Task: estimate the GGA-PBE result for CuPt-ordered Ga<sub>2</sub>PAs (+2% axial strain in the [11-20] direction).
Answer: lattice constant c 19.43 Å, density 4.527 g/cm³, mean distance to the nearest neighbour 2.412 Å, shortest distance from As to its first shell of neighbours 2.456 Å, longest distance from As to its first shell of neighbours 2.485 Å and mean transverse strain -0.428 %

Q: What does non-SCC DFTB (tight binding) give for SiO2 (space group I41/amd) (+4.5% biaxial strain in the (100) plane)?
A: The energy relative to the unstrained cell is 53.07 meV/atom and the mean in-plane stress, positive in tension is 21.11 GPa.

Task: estimate the PET-OMat-S+D3(BJ) (machine-learned potential) result for tetragonal LiCaSb (space group P4/nmm, #129) ((001)-plane biaxial strain: +1%).
Answer: energy relative to the unstrained cell 1.172 meV/atom and mean in-plane stress, positive in tension 0.766 GPa

Task: estimate the HSE06@PBE result for monoclinic W<sub>4</sub>Se<sub>7</sub>Te (space group Pm, #6).
Answer: calculated smallest direct gap 1.557 eV

Q: What does GGA-PBEsol give for monoclinic HfVO<sub>4</sub> (space group Pc, #7) (remark: doubtful)?
A: The density of states within about 0.4 eV of the Fermi level is 0.420 states/eV per atom and the spin polarisation near the Fermi level is 95.70 %.

Q: What does GGA-PBE give for NaLiTa2O6 (space group R32) (+1.5% uniaxial strain along [1-100])?
A: The mean transverse strain is -0.305 %.

Q: What does PET-MAD-S 1.6 (machine-learned potential) give for orthorhombic Nb<sub>3</sub>WO<sub>8</sub> (space group Cmmm, #65) (at 9 GPa)?
A: The volume is 11.2 Å³/atom.

Task: estimate the MACE-MPA-0 (machine-learned potential) result for tetragonal Fe<sub>3</sub>Co<sub>2</sub>Ni (space group P4/mmm, #123).
Answer: shear modulus (Hill average) 79.81 GPa, Young's modulus (Hill average) 210.1 GPa, elastic constant C11 242.2 GPa, elastic constant C12 169.6 GPa, elastic constant C13 164.6 GPa and elastic constant C33 234.6 GPa

Q: What does GGA-PBEsol give for tetragonal YCo<sub>2</sub>Si<sub>2</sub> (space group I4/mmm, #139)?
A: The density is 6.146 g/cm³, the mean distance to the nearest neighbour is 2.394 Å, the lattice constant a is 3.833 Å, the lattice constant c is 9.671 Å and the mean distance from the Co site to its 4 nearest neighbours is 2.247 Å.
Experiment gives it a = 3.888, c = 9.734 Å (powder, X-ray diffraction).

Q: What does GGA-PBEsol give for tetragonal CaSrSn<sub>2</sub>O<sub>6</sub> (space group P4/mmm, #123) (at 1.5 GPa)?
A: The change in volume is -0.910 %.

Q: What does PBE+SOC give for trigonal TiMoN<sub>2</sub> (space group P-3m1, #164) (at 10 GPa) (remark: doubtful)?
A: The mean Fermi velocity is 3.511 10⁵ m/s.

Q: What does GGA-PBEsol give for trigonal Si<sub>2</sub>CGe (space group P3m1, #156) ((0001)-plane biaxial strain: +1%)?
A: The lattice constant a is 3.526 Å, the lattice constant c is 5.925 Å, the density is 3.666 g/cm³, the mean distance to the nearest neighbour is 2.054 Å, the shortest distance from Ge to its first shell of neighbours is 2.126 Å and the longest distance from Ge to its first shell of neighbours is 2.126 Å.